Calculated properties

1. CuCoSbP (P3m1, No. 156), (11-20) plane strained biaxially by -1%: SevenNet-0 (machine-learned potential) cell volume per atom 15.6 Å^3/atom
2. ordered Al₀.₅Ga₀.₅P (Pmm2, No. 25): PBEsol cell volume per atom 20.4 Å^3/atom
3. Si7Ge (P-43m): PBE cell volume per atom 20.9 Å^3/atom
4. OsHfSi (P-62m, No. 189): r2SCAN cell volume per atom 15.6 Å^3/atom
5. IrPt7 (Cmmm): PET-OMat-S (machine-learned potential) cell volume per atom 15.5 Å^3/atom
6. CuP₂SbSe₆ (P-31c, No. 163), (11-20) plane strained biaxially by -0.8%: PBE+D3(BJ) cell volume per atom 23.1 Å^3/atom
7. CuF (I4/mmm, No. 139): r2SCAN cell volume per atom 11.6 Å^3/atom
8. TaK₃O₈ (I-42m, No. 121), (001) plane strained biaxially by +1.5%: r2SCAN cell volume per atom 15.3 Å^3/atom
9. rhombohedral FeBiO₃ (R3c, No. 161), (0001) plane strained biaxially by +1%: MACE-MPA-0 (machine-learned potential) cell volume per atom 13.3 Å^3/atom [observed: unstrained FeBiO3 (R3c): volume 12.36 Å³/atom (296 K, diffraction)]
10. SrNi3As (P4/nmm): PBE cell volume per atom 16.6 Å^3/atom
11. ZrSi2-type HfGe₂: PBEsol cell volume per atom 17.5 Å^3/atom [observed: volume 18.03 Å³/atom (diffraction)]
12. CdCl₂ (R-3m, No. 166), (0001) plane strained biaxially by -1%: LDA cell volume per atom 23.2 Å^3/atom [observed: unstrained CdCl2 (R-3m): volume 24.94 Å³/atom (diffraction)]
13. ordered InP₀.₈Sb₀.₂ (I-4m2, No. 119), ε_[100] = -2%, uniaxial: PBEsol cell volume per atom 26.9 Å^3/atom
14. TiPd5 (F-43m): PBE cell volume per atom 16.1 Å^3/atom
15. NiHfGe₂ (Pmn2₁, No. 31), ε_[001] = -2.4%, uniaxial: SevenNet-0 (machine-learned potential) cell volume per atom 16.1 Å^3/atom
16. ordered CdS₀.₅Se₀.₅ (P4/mmm, No. 123): r2SCAN cell volume per atom 21.6 Å^3/atom
17. Ge₂As₂Te₅ (P-3m1, No. 164), (0001) plane strained biaxially by -2%: LDA cell volume per atom 25.6 Å^3/atom
18. Al₂NAs (Pm, No. 6): PET-OMat-S (machine-learned potential) cell volume per atom 16.2 Å^3/atom
19. InBN2 (P-6m2): LDA cell volume per atom 14.2 Å^3/atom
20. Na5AgTe3 (P-62m): PET-OMAD-S (machine-learned potential) cell volume per atom 32.1 Å^3/atom
21. PtFeSr (Imma, No. 74), ε_[100] = +2.4%, uniaxial: PBEsol cell volume per atom 18.7 Å^3/atom
22. ordered W₀.₅Mo₀.₅S₂ (P-6m2, No. 187), (0001) plane strained biaxially by -1%: PBE+D3(BJ) cell volume per atom 17.1 Å^3/atom
23. Ba2SrTi3O9 (Amm2), +1.6% biaxial strain in the (001) plane: PBEsol cell volume per atom 12.7 Å^3/atom
24. wurtzite MgTe (P63mc): PET-OMAD-S (machine-learned potential) cell volume per atom 33.3 Å^3/atom [observed: volume 33.00 Å³/atom (diffraction)]
25. ReAg (Cmmm): PET-OMat-S (machine-learned potential) cell volume per atom 16.3 Å^3/atom
26. CrO₃ (Ama2, No. 40), ε_[001] = +0.75%, uniaxial: LDA cell volume per atom 13.1 Å^3/atom [observed: unstrained CrO3 (Ama2): volume 14.71 Å³/atom (diffraction)]
27. Ag₃Co₃Fe₂ (P4mm, No. 99), ε_[001] = -0.75%, uniaxial: PET-OMat-S (machine-learned potential) cell volume per atom 13.9 Å^3/atom
28. VTi₂WS₈ (Cmm2, No. 35): PET-MAD-S 1.6 (machine-learned potential) cell volume per atom 18.6 Å^3/atom
29. wurtzite MgO (P6₃mc, No. 186), ε_[11-20] = +0.8%, uniaxial: PBEsol cell volume per atom 11.8 Å^3/atom [observed: unstrained MgO (Fm-3m): volume 9.28 Å³/atom (77 K, diffraction)]
30. CdPb₄Se₅ (I4/mmm, No. 139): PET-OMat-S (machine-learned potential) cell volume per atom 28.9 Å^3/atom
31. CaBaNI (Pmm2, No. 25), at 4 GPa: PBEsol cell volume per atom 29.1 Å^3/atom
32. Al₃NSb₂ (P3m1, No. 156): r2SCAN cell volume per atom 22.5 Å^3/atom